{"compound": "SmCo3B2", "space_group": "No. 191", "method": "r2SCAN", "volume [Å³ per atom]": 11.0, "experiment": "volume 11.29 Å³/atom (diffraction)"}
{"compound": "Pd6ZnAs", "space_group": "No. 123", "method": "r2SCAN", "volume [Å³ per atom]": 14.8}
{"compound": "C6H4Cl2CoN2", "space_group": "No. 62", "method": "r2SCAN+rVV10", "volume [Å³ per atom]": 13.4, "experiment": "volume 13.65 Å³/atom (298 K, diffraction)"}
{"compound": "BaSrCa5", "space_group": "C2/c", "method": "r2SCAN", "volume [Å³ per atom]": 48.8}
{"compound": "Pb4AlSb3O13", "space_group": "No. 160", "method": "r2SCAN", "volume [Å³ per atom]": 13.5}
{"compound": "CaMgRuH6", "space_group": "No. 216", "method": "r2SCAN", "volume [Å³ per atom]": 9.2}
{"compound": "YVRh2Bi2", "space_group": "Pmn21", "method": "r2SCAN", "volume [Å³ per atom]": 21.7}
{"compound": "Co2Pd5Pt5", "space_group": "No. 12", "method": "r2SCAN", "volume [Å³ per atom]": 14.6}
{"compound": "LaPt2In3", "space_group": "P6/mmm", "method": "r2SCAN", "volume [Å³ per atom]": 22.2}
{"compound": "A15 V3Au", "space_group": "No. 223", "method": "r2SCAN", "volume [Å³ per atom]": 14.6, "experiment": "V3Au (Pm-3m): volume 15.57 Å³/atom (diffraction)"}
{"compound": "Mn(SO4)2", "space_group": "No. 146", "method": "r2SCAN+U", "volume [Å³ per atom]": 12.3}
{"compound": "La4NiAl3O12", "space_group": "No. 139", "method": "r2SCAN+U", "volume [Å³ per atom]": 11.0}
{"compound": "La2Co4Ge3P", "space_group": "No. 99", "method": "r2SCAN", "volume [Å³ per atom]": 16.8}
{"compound": "Ag2GaGeSe4", "space_group": "No. 82", "method": "r2SCAN+rVV10", "volume [Å³ per atom]": 25.6}
{"compound": "PtBr", "space_group": "No. 166", "method": "r2SCAN+rVV10", "volume [Å³ per atom]": 22.0}
{"compound": "La3Al2", "space_group": "Immm", "method": "r2SCAN", "volume [Å³ per atom]": 29.3}
{"compound": "C12H15N2O4Re", "space_group": "No. 2", "method": "r2SCAN+rVV10", "volume [Å³ per atom]": 9.6}
{"compound": "KMgVBr6", "space_group": "C2/c", "method": "r2SCAN+U+rVV10", "volume [Å³ per atom]": 30.7}
{"compound": "LiPuCo2P2", "space_group": "No. 164", "method": "r2SCAN", "volume [Å³ per atom]": 13.5}
{"compound": "Zr2AlSn", "space_group": "No. 11", "method": "r2SCAN", "volume [Å³ per atom]": 21.4}
{"compound": "BaSrSb", "space_group": "No. 216", "method": "r2SCAN+rVV10", "volume [Å³ per atom]": 42.8}
{"compound": "K2CrVN4", "space_group": "I-4", "method": "r2SCAN", "volume [Å³ per atom]": 15.8}
{"compound": "K2NaTlBr6", "space_group": "P21/c", "method": "r2SCAN+rVV10", "volume [Å³ per atom]": 31.5}
{"compound": "RbPuOsO6", "space_group": "No. 74", "method": "r2SCAN", "volume [Å³ per atom]": 16.4}